orthorhombic Hf<sub>5</sub>ZrSn<sub>2</sub>Ge (space group No. 38), ε_[010] = -2.4%, uniaxial by r2SCAN meta-GGA -> density of states within about 0.2 eV of the Fermi energy 0.356 states/eV per atom, energy relative to the unstrained structure 6.861 meV/atom, tension-positive uniaxial stress -4.265 GPa
trigonal Cs<sub>2</sub>LiVI<sub>6</sub> (space group No. 164), uniaxial [0001] strain of +3%, laterally clamped by MS0 -> density of states within about 0.2 eV of the Fermi energy 0.515 states/eV per atom, spin polarisation near the Fermi level 99.97 %, maximum atom-resolved spin moment 2.025 Bohr magnetons
hexagonal TaNi<sub>5</sub> (space group No. 189) by DFT (PBEsol) -> density of states within about 0.2 eV of the Fermi energy 0.783 states/eV per atom
rhombohedral Ir<sub>2</sub>Pt<sub>3</sub> (space group No. 166) by vdW-DF -> density of states within about 0.2 eV of the Fermi energy 1.304 states/eV per atom
tetragonal Zr<sub>5</sub>Ru<sub>4</sub>Co (space group No. 123), at a pressure of 12 GPa by r2SCAN meta-GGA (remark: doubtful) -> density of states within about 0.2 eV of the Fermi energy 0.387 states/eV per atom
monoclinic HfTaW<sub>2</sub>C<sub>4</sub> (space group No. 12), -0.8% biaxial strain parallel to (001) by DFT (PBEsol) -> density of states within about 0.2 eV of the Fermi energy 0.222 states/eV per atom, energy relative to the unstrained structure 3.560 meV/atom, average of the two in-plane principal stresses (tension taken as positive) -6.136 GPa
tetragonal IrPt<sub>8</sub> (space group No. 139) by SCAN+rVV10 -> density of states within about 0.2 eV of the Fermi energy 1.612 states/eV per atom
antiperovskite Y<sub>3</sub>SnC by rSCAN -> density of states within about 0.2 eV of the Fermi energy 0.430 states/eV per atom
MnFeCo3Pd3 (space group P4mm), on the lattice of MnFeCo3Ni3 by optB88-vdW -> density of states within about 0.2 eV of the Fermi energy 1.163 states/eV per atom, spin polarisation near the Fermi level 25.21 %, maximum atom-resolved spin moment 2.709 Bohr magnetons
hexagonal Ag<sub>2</sub>Ge<sub>3</sub> (space group No. 194) by DFT-LDA -> density of states within about 0.2 eV of the Fermi energy 0.440 states/eV per atom
cubic Cs<sub>2</sub>CrBr<sub>6</sub> (space group No. 225), ε_[110] = +3%, uniaxial by optB88-vdW -> density of states within about 0.2 eV of the Fermi energy 1.217 states/eV per atom, spin polarisation near the Fermi level 60.82 %, maximum atom-resolved spin moment 2.511 Bohr magnetons, energy relative to the unstrained structure 1.756 meV/atom, tension-positive uniaxial stress 0.570 GPa
CdBi2O6 (space group P-31m) by DFT (PBEsol) -> density of states within about 0.2 eV of the Fermi energy 0.339 states/eV per atom
cubic Ba<sub>2</sub>SrScO<sub>6</sub> (space group No. 225) by PBEsol+SOC -> density of states within about 0.2 eV of the Fermi energy 1.595 states/eV per atom
quaternary Heusler CrFeCoGe by PBEsol+SOC -> density of states within about 0.2 eV of the Fermi energy 0.740 states/eV per atom, maximum atom-resolved spin moment 1.690 Bohr magnetons, largest single-atom μ<sub>orb</sub> (magnitude) 0.029 Bohr magnetons
orthorhombic Gd<sub>4</sub>PtHg<sub>2</sub>Ga (space group No. 47) by HISS -> density of states within about 0.2 eV of the Fermi energy 0.495 states/eV per atom, spin polarisation near the Fermi level 21.76 %, maximum atom-resolved spin moment 7.167 Bohr magnetons
cubic yttrium disilicide (space group No. 225) by HISS -> density of states within about 0.2 eV of the Fermi energy 0.435 states/eV per atom, average Fermi velocity 9.852 10⁵ m/s, energy per atom referenced to the I41/amd structure 895.9 meV/atom
Nb2InC MAX phase (space group P63/mmc) by DFT (PBEsol) -> density of states within about 0.2 eV of the Fermi energy 0.442 states/eV per atom
hexagonal Ti<sub>2</sub>ZrRuN<sub>4</sub> (space group No. 187), at a pressure of 3 GPa by r2SCAN meta-GGA -> density of states within about 0.2 eV of the Fermi energy 0.712 states/eV per atom
tetragonal Ti<sub>5</sub>TaSb<sub>2</sub> (space group No. 115), ε_[001] = -1%, uniaxial by v2-sregTM (remark: doubtful: the average over energy may be far from the value at the Fermi level itself, and can even change the other way) -> density of states within about 0.2 eV of the Fermi energy 1.545 states/eV per atom
tetragonal Ti<sub>2</sub>TaVN<sub>2</sub> (space group No. 99), (100) biaxial strain, ε<sub>∥</sub> = -1.5%, ε<sub>⊥</sub> = 0 by r2SCAN meta-GGA -> density of states within about 0.2 eV of the Fermi energy 0.447 states/eV per atom, energy relative to the unstrained structure 9.988 meV/atom, average of the two in-plane principal stresses (tension taken as positive) -8.949 GPa
rhombohedral Co<sub>2</sub>Sb<sub>3</sub> (space group No. 167), cell parameters taken from Mo<sub>2</sub>Sb<sub>3</sub> by HSE06 hybrid DFT -> density of states within about 0.2 eV of the Fermi energy 0.470 states/eV per atom
tetragonal SrNiIrSn<sub>2</sub> (space group No. 129) by vdW-DF-C09 -> density of states within about 0.2 eV of the Fermi energy 0.624 states/eV per atom
Cu3Au-type PtCu<sub>3</sub>, uniaxial [110] strain of +3%, laterally clamped by LDA (VWN) -> density of states within about 0.2 eV of the Fermi energy 0.457 states/eV per atom
rhombohedral Hf<sub>2</sub>Ti<sub>2</sub>NbN<sub>5</sub> (space group No. 166), +2.4% biaxial strain parallel to (0001) by r2SCAN meta-GGA -> density of states within about 0.2 eV of the Fermi energy 0.366 states/eV per atom, energy relative to the unstrained structure 18.16 meV/atom, average of the two in-plane principal stresses (tension taken as positive) 11.02 GPa
C38-type manganese aluminum germanide, -0.75% biaxial strain parallel to (001) by HISS -> density of states within about 0.2 eV of the Fermi energy 0.290 states/eV per atom, spin polarisation near the Fermi level -45.77 %, maximum atom-resolved spin moment 3.530 Bohr magnetons; vs experiment: unstrained MnAlGe (P4/nmm): ordered moment 1.4 μB (powder, for Mn, neutron diffraction)
rhombohedral Mg<sub>2</sub>PdCu<sub>3</sub> (space group No. 166), cell parameters taken from Mg<sub>2</sub>NiCu<sub>3</sub> by TASK -> density of states within about 0.2 eV of the Fermi energy 0.287 states/eV per atom
trigonal Mg<sub>3</sub>Pd<sub>4</sub>Ga<sub>2</sub> (space group No. 164), (0001) biaxial strain, ε<sub>∥</sub> = +2.4%, ε<sub>⊥</sub> = 0 by r2SCAN meta-GGA (remark: doubtful) -> density of states within about 0.2 eV of the Fermi energy 0.349 states/eV per atom, energy relative to the unstrained structure 14.77 meV/atom
rhombohedral BaPd<sub>2</sub>Ga (space group No. 166), -1.5% biaxial strain parallel to (0001) by DFT (PBEsol) -> density of states within about 0.2 eV of the Fermi energy 0.460 states/eV per atom, average Fermi velocity 5.029 10⁵ m/s, energy relative to the unstrained structure 4.543 meV/atom, average of the two in-plane principal stresses (tension taken as positive) -2.042 GPa
hexagonal ZrPtAl (space group No. 189) by HSE12s+SOC (remark: doubtful: the average over energy may be far from the value at the Fermi level itself, and can even change the other way) -> density of states within about 0.2 eV of the Fermi energy 0.509 states/eV per atom
hexagonal vanadium-gallium (space group No. 194), cell parameters taken from V<sub>3</sub>Sn by DFT (PBEsol) -> density of states within about 0.2 eV of the Fermi energy 1.558 states/eV per atom, spin polarisation near the Fermi level -5.64 %, maximum atom-resolved spin moment 0.292 Bohr magnetons
cubic Li<sub>3</sub>Ge (space group No. 225) by HSE03 -> density of states within about 0.2 eV of the Fermi energy 0.301 states/eV per atom, average Fermi velocity 8.400 10⁵ m/s
C40 titanium disilicide, at a pressure of 4.5 GPa by DFT (PBEsol) -> density of states within about 0.2 eV of the Fermi energy 0.389 states/eV per atom